We ran DFT (PBEsol) on α-zirconium monosilicide [Pnma, no. 62] and found that its mass density is 5.723 g cm⁻³, its mean NN distance is 2.589 Å, its a-axis length is 6.949 Å, its b is 3.774 Å, its length of lattice vector c is 5.279 Å and its average distance between Zr and its 7 nearest neighbours is 2.769 Å. In the lab, ZrSi (Pnma) shows a density of 5.56 g/cm³ (B27 orthorhombic) and a = 6.968, b = 3.778, c = 5.291 Å (diffraction, on the paper's own axes).
We ran HSE06@PBE on AsMg3Sb [P2/c, no. 13] (2 + 2 superlattice) and found that its calculated energy gap is 0.98 eV.
When CoFeNiPt [Pmmm, no. 47] is calculated with DFT (PBEsol), the cell volume per atom is 11.9 Å^3/atom.
We ran DFT (PBE) on Ag5CuInSn [Pmm2, no. 25] (1 + 1 superlattice) and found that its calculated energy gap is 0.00 eV.
We ran MS2 on CoCuTi2 [P4/nmm, no. 129] (remark: doubtful: it includes the strain energy of another functional's geometry) and found that its ΔHf is -0.21 eV per atom.
When a sheet of WTe2 (two layers, turned 180°, Te over a hollow) is calculated with rev-vdW-DF2, the E_vac − E_CBM is 3.85 eV.
We ran DFT (PBE) on NiPtSi2 [Pmn2_1, no. 31] (remark: doubtful: it includes the strain energy of another functional's geometry) and found that its ΔHf is -0.54 eV per atom.
We ran vdW-DF2 on CoMnNi2Pd2Pt2 [Pmmm, no. 47] (1 + 1 superlattice) and found that its magnetic moment per atom is 1.04 Bohr magnetons per atom.
When a two-dimensional (2D) nanosheet of Bi2GeSeTe3 (two layers, parallel, Se over Te) is calculated with PET-MAD-S 1.6 (machine-learned potential) (remark: doubtful: it includes the strain energy of another functional's geometry), the adhesion energy between the two layers is 0.032 J/m^2.
We ran rev-vdW-DF2 on a two-dimensional (2D) nanosheet of cobalt(II) chloride (two layers, turned 180°, Cl over a deeper Cl) and found that its E_vac − E_CBM is 6.30 eV.
When InBSb2 [P-4m2] is calculated with RPBE (remark: doubtful: it includes the strain energy of another functional's geometry), the ΔHf is 0.41 eV per atom.
We ran DFT-LDA on a sheet of SnS2 and found that its ionization energy is 6.88 eV.